First-principles data

| Crystal | Symmetry | Case | Functional | Remark | Result | measured |
|---|---|---|---|---|---|---|
| galena (PbS) | Fm-3m, cubic | started as rocksalt | DFT-r2SCAN | - | calculated energy gap 0.7 eV | band gap = 0.4 eV (298 K) |
| Cs2SrPbCl6 | P4/mmm | - | DFT-PBE | - | hole conductivity effective mass (directional harmonic mean) 0.332 m₀ | - |
| SrPbRu2O6 | Pmma | Pmma order with 33% unlike pairs | MACE-MPA-0 (machine-learned potential) | - | total-energy difference E − E(ordered Imm2) -10.44 meV per atom | - |
| Pd3P2S8 | P-3m1 | - | PBE+D3(BJ) | - | static εr 8 | - |
| In2GaAlAs4 | P-4m2, tetragonal | - | DFT-PBE | - | E_f -0.3 eV atom⁻¹ | - |
| SrIBr | P4/nmm | at 0.5 GPa | HSE06+D3(BJ) | - | calculated lowest direct band-gap energy E_dir 4.210 eV | SrIBr (Pnma) at ambient pressure: optical gap = 5.7 eV (78 K) |
| Ta4WTiC6 | P3m1, trigonal | - | PET-OMAD-S (machine-learned potential) | - | elastic constant C44 202.1 GPa | - |
| WGeSi | I4mm, tetragonal | +1.5% biaxial strain in the (001) plane | DFT-PBE | - | mean density of states in a window of roughly ±0.2 eV centred on EF 0.150 states/eV per atom; Fermi-surface average of vF 4.688 10⁵ m/s; E_strain 8.791 meV per atom; ⟨σ∥⟩ (tension positive) 6.329 GPa | - |
| rutile GeO2 | P4_2/mnm, tetragonal | +1.6% uniaxial strain along [100], other dimensions held | DFT-PBEsol | without LO-TO splitting | highest-frequency Γ mode without LO–TO splitting 797 cm-1 | unstrained GeO2 (rutile, P42/mnm): highest zone-centre phonon = 870 cm⁻¹ (B2g Raman) |
| Sc5In2N7 | C2/m | - | DFT-PBEsol | - | E_f -1.4 eV atom⁻¹ | - |
| FeZnAsCl | Cm, monoclinic | - | DFT (LDA) | - | net spin moment 0.0 μB/atom | - |
| Mn3PdCu2Al6 | P2/m | at 4.5 GPa | DFT-PBE | - | unit cell dimension a 7.273 Å; unit cell dimension b 2.789 Å; lattice parameter c 8.328 Å; crystallographic density Dx 5.959 g cm⁻³; average nearest-neighbor distance 2.562 Å; average nearest-neighbor distance at the 12-coordinate Pd site 2.684 Å | - |
| chalcopyrite ZnSnP2 | I-42d, tetragonal | +0.8% biaxial strain in the (100) plane | DFT-PBEsol | - | lattice parameter c 11.37 Å; crystallographic density Dx 4.545 g cm⁻³; average nearest-neighbor distance 2.408 Å; d_min(Sn–first shell) 2.523 Å; largest Sn–ligand distance in the first coordination shell 2.524 Å; strain perpendicular to the (100) plane -0.817 % | unstrained ZnSnP2 (chalcopyrite, I-42d): a = 5.65, c = 11.3 Å (298 K), density = 4.52 g/cm³ (298 K, X-ray) |
| SrZrPd4Al4 | P4mm, tetragonal | - | DFT-PBE | - | crystallographic density Dx 6.287 g cm⁻³; average nearest-neighbor distance 2.613 Å; unit cell dimension a 4.289 Å; lattice parameter c 10.23 Å; average Al-site bond length (first coordination sphere) 2.512 Å | - |
| Ga2AlPAs2 | I-4m2 | -1.2% biaxial strain in the (100) plane | PET-OMAD-S (machine-learned potential) | - | volume per atom 22 A^3/atom | - |
| TaWMo2P4 | Amm2, orthorhombic | - | revTPSS | - | mean density of states in a window of roughly ±0.2 eV centred on EF 0.464 states/eV per atom | - |
| cubic K2SnCl6 | Fm-3m | +2.25% biaxial strain in the (001) plane | DFT-PBE | - | crystallographic density Dx 2.484 g cm⁻³; average nearest-neighbor distance 2.724 Å; d_min(Cl–first shell) 2.457 Å; largest Cl–ligand distance in the first coordination shell 2.476 Å; strain perpendicular to the (001) plane -2.327 % | unstrained K2SnCl6 (cubic, Fm-3m): density = 2.71 g/cm³ |
| Ba2Pd4PBi3 | P4mm | - | PET-OMat-S (machine-learned potential) | - | elastic constant C44 22.12 GPa | - |
| spinel ZnCr2O4 | - | -2.4% biaxial strain in the (001) plane | optB86b-vdW+U | not the ground state | net spin moment 0.9 μB/atom | - |
| cubic V3Si | - | at 12 GPa | DFT-r2SCAN | - | unit cell dimension a 4.601 Å; crystallographic density Dx 6.169 g cm⁻³; average nearest-neighbor distance 2.368 Å; d_min(V–first shell) 2.300 Å; largest V–ligand distance in the first coordination shell 2.817 Å; ΔV/V -5.133 % | V3Si (Pm-3n) at ambient pressure: a = 4.71 Å; V3Si (cubic, Pm-3n) at ambient pressure: density = 5.74 g/cm³ (theoretical density) |
| Pb2HfSnO6 | P4mm, tetragonal | P4mm order with 33% unlike pairs | rev-vdW-DF2 | - | total-energy difference E − E(ordered I4mm) 10.14 meV per atom | - |
| CoNiSn8 | C222, orthorhombic | - | DFT-PBEsol | - | mean density of states in a window of roughly ±0.2 eV centred on EF 0.443 states/eV per atom | - |
| LiH2N | P42/ncm | - | PBE+D3(BJ) | doubtful | hole conductivity effective mass (directional harmonic mean) 1.531 m₀ | - |
| CuBiO3 | R-3c, rhombohedral | - | DFT-PBE | - | crystallographic density Dx 7.772 g cm⁻³; average nearest-neighbor distance 1.968 Å; unit cell dimension a 5.583 Å; lattice parameter c 15.22 Å; average nearest-neighbor distance at the 3-coordinate Cu site 1.901 Å | - |
| GaAlBi2 | P3m1, trigonal | on the lattice of GaAlSb2 | MACE-MPA-0 (machine-learned potential) | - | shear modulus (VRH average) 12.91 GPa; aggregate Young's modulus Y (VRH) 36.64 GPa; elastic constant C11 91.86 GPa; elastic constant C12 68.32 GPa; elastic constant C13 62.48 GPa; elastic constant C33 110.4 GPa | - |
| NiRuCuAl | F-43m, cubic | - | MACE-MPA-0 (machine-learned potential) | - | lowest q = 0 optical phonon frequency ν_opt (minus sign if imaginary) 141.7 cm-1 | - |
| ZrMoN2 | P4/mmm | - | DFT-PBEsol | - | mean density of states in a window of roughly ±0.2 eV centred on EF 0.615 states/eV per atom; Fermi-surface average of vF 5.060 10⁵ m/s | - |
| Ge3Si | P-4m2, tetragonal | - | GFN1-xTB (tight binding) | - | volume per atom 24 A^3/atom | - |
| GeSi3 | P-4m2, tetragonal | -3% biaxial strain in the (001) plane | Tersoff (force field) | - | lowest q = 0 optical phonon frequency ν_opt (minus sign if imaginary) 211.7 cm-1 | - |
| γ-InSe | - | +3% uniaxial strain along [0001] | PBE0@PBE | - | calculated energy gap 1.5 eV | unstrained InSe (R3m): band gap = 1.26 eV (300 K, Photoluminescence) |
| Ni2Ga | Cmmm, orthorhombic | - | DFT-PBEsol | doubtful | mean density of states in a window of roughly ±0.4 eV centred on EF 0.889 states/eV per atom | - |
| Zn3SeTe2 | P3m1 | - | DFT-r2SCAN | - | CBM effective mass 0.14 m₀ | - |